rigid-ion Morse (force field) run on GeSi2O6 [C2, No. 5] finished: average volume per atom = 14 Å3/atom
MACE-MPA-0 (machine-learned potential) run on CuInSe2 [R3m, No. 160] finished: average volume per atom = 25 Å3/atom [observed: CuInSe2 (I-42d): volume 24.30 Å³/atom (293 K, diffraction)]
PBE+D3(BJ) run on ordered Ta0.5Nb0.5WSe4 [Pmm2, No. 25], (010) biaxial strain, ε = -1.2% finished: average volume per atom = 20 Å3/atom
PBE+U run on Mn9Zn3O16 [C2] finished: average volume per atom = 11 Å3/atom
PBE+U run on Eu2YCo13C2 [P6/mmm, No. 191] finished: average volume per atom = 13 Å3/atom
PET-OMat-S (machine-learned potential) run on BaTiS3 [P63/mmc] finished: average volume per atom = 23 Å3/atom [observed: volume 22.92 Å³/atom (diffraction)]
DFT-PBE run on CaCu5-type LaCu5 finished: average volume per atom = 16 Å3/atom
DFT (r2SCAN) run on macedonite (PbTiO3), uniaxial strain ∥ [110]: -0.8% finished: average volume per atom = 13 Å3/atom [observed: unstrained PbTiO3 (P4mm): volume 12.62 Å³/atom (298 K, diffraction)]
PET-OMAD-S (machine-learned potential) run on Hf4Ti3N7 [C2/m, No. 12], uniaxial strain ∥ [010]: +1% finished: average volume per atom = 11 Å3/atom
DFT-PBEsol run on CaLuB6C6 [R3m, No. 160] finished: average volume per atom = 10 Å3/atom
SevenNet-l3i5 (machine-learned potential) run on Hf3NbFe8 [P3m1, No. 156], uniaxial strain ∥ [0001]: +0.8% finished: average volume per atom = 14 Å3/atom
MACE-MPA-0 (machine-learned potential) run on GaP [R-3m], +0.75% biaxial strain in the (0001) plane finished: average volume per atom = 21 Å3/atom [observed: unstrained GaP (F-43m): volume 20.24 Å³/atom (diffraction)]
DFT (LDA) run on quartz (SiO2) [P3221, No. 154] finished: average volume per atom = 12 Å3/atom [observed: volume 12.56 Å³/atom (diffraction)]
DFT-PBEsol run on In3Al3PAs5 [Cm], -3% uniaxial strain along [001] finished: average volume per atom = 25 Å3/atom
DFT-PBEsol run on Co [Fm-3m], -1% uniaxial strain along [110] finished: average volume per atom = 10 Å3/atom [observed: unstrained Co (Fm-3m): volume 11.17 Å³/atom (diffraction)]
DFT-PBE run on ordered Sn0.5Si0.5O2 [C2, No. 5], uniaxial strain ∥ [100]: +1% finished: average volume per atom = 19 Å3/atom
GFN1-xTB (tight binding) run on Si3CGe2 [P3m1, No. 156], (0001) biaxial strain, ε = +1% finished: average volume per atom = 19 Å3/atom
PET-OMat-S+D3(BJ) (machine-learned potential) run on 2H-WSe2, (0001) biaxial strain, ε = -2% finished: average volume per atom = 19 Å3/atom [observed: unstrained WSe2 (P63/mmc): volume 20.15 Å³/atom (diffraction)]
PET-OMat-S+D3(BJ) (machine-learned potential) run on CsRbMnH6 [F-43m, No. 216] finished: average volume per atom = 18 Å3/atom
DFT (r2SCAN) run on Co3Ni2Si10 [Immm, No. 71], (001) biaxial strain, ε = +2% finished: average volume per atom = 13 Å3/atom
DFT (LDA) run on Li3N [P6/mmm] finished: average volume per atom = 11 Å3/atom [observed: volume 11.36 Å³/atom (diffraction)]
PET-OMat-S (machine-learned potential) run on B8 AlAs finished: average volume per atom = 19 Å3/atom [observed: AlAs (F-43m): volume 22.67 Å³/atom (diffraction)]
PET-MAD-S 1.6 (machine-learned potential) run on In3GaN4 [P3m1] finished: average volume per atom = 15 Å3/atom
DFT (r2SCAN) run on MnO2 [P42nm, No. 102], uniaxial strain ∥ [110]: +1% finished: average volume per atom = 9 Å3/atom [observed: unstrained MnO2 (P42/mnm): volume 9.30 Å³/atom (diffraction)]
PET-OMat-S (machine-learned potential) run on ordered Sn0.125Si0.875 [R3m, No. 160] finished: average volume per atom = 22 Å3/atom
DFT-PBE run on α-GaN finished: average volume per atom = 12 Å3/atom [observed: volume 11.52 Å³/atom (diffraction)]
BLYP run on AgInAsCl [P3m1, No. 156], (0001) biaxial strain, ε = +1% finished: average volume per atom = 32 Å3/atom
GFN1-xTB (tight binding) run on WMoS2Se2 [P-6m2], at 8 GPa finished: average volume per atom = 16 Å3/atom
DFT-PBE run on Ta [Im-3m, No. 229], (001) biaxial strain, ε = +2% finished: average volume per atom = 19 Å3/atom [observed: unstrained Ta (Im-3m): volume 18.01 Å³/atom (diffraction)]
PET-OMAD-S (machine-learned potential) run on MoN [P63mc] finished: average volume per atom = 12 Å3/atom
DFT-PBE run on Cu2O [Pn-3m, No. 224], uniaxial strain ∥ [001]: +0.75% finished: average volume per atom = 13 Å3/atom [observed: unstrained Cu2O (Pn-3m): volume 12.96 Å³/atom (diffraction)]
EAM (force field) run on Mg2Cu [P6222, No. 180], uniaxial strain ∥ [1-100]: +2% (remark: doubtful: it relaxed to a cell whose proportions differ from the given one's by over 8%) finished: average volume per atom = 20 Å3/atom [observed: unstrained Mg2Cu (Fddd): volume 18.22 Å³/atom (diffraction)]